Calculated properties

With DFT (PBE), we obtain for the (10-10) surface of hcp Sc in P63/mmc (5.7 Å film) a work function of 3.46 eV. Experimentally, Sc (hcp, P63/mmc) has a work function of 3.5 eV. Calculations on the (001) surface of rock-salt RbCl in Fm-3m (9.8 Å film) with DFT (PBE) (remark: doubtful: it includes the strain energy of another functional's geometry) yield a surface energy of 0.10 J/m². With HSE06 hybrid DFT, we obtain for wurtzite aluminum nitride (11-20) in No. 186 (11.0 Å film) an electron affinity of 2.46 eV. Experiment gives AlN (P63mc) an electron affinity of 1.9 eV. With DFT (PBEsol), we obtain for a (0001) film of Al2O3 (about 9 Å thick) an ionization potential of 6.71 eV. Calculations on an isolated sheet of orthorhombic palladium disulfide (2 layers) with r2SCAN meta-GGA yield an ionization potential of 5.43 eV. With DFT (PBE), we obtain for the (010) surface of monoclinic ZrO2 in P21/c (5.2 Å film) an ionization potential of 3.84 eV. Calculations on the (111) surface of L12 Ni3Mn in Pm-3m (8.1 Å film) with DFT (PBEsol) yield a surface energy of 2.41 J/m². Calculations on 4H-gold with DFT (PBE) yield a volume of 18.4 Å³ per atom. As measured, Au (Fm-3m) has a volume of 16.88 Å³/atom (293 K, diffraction).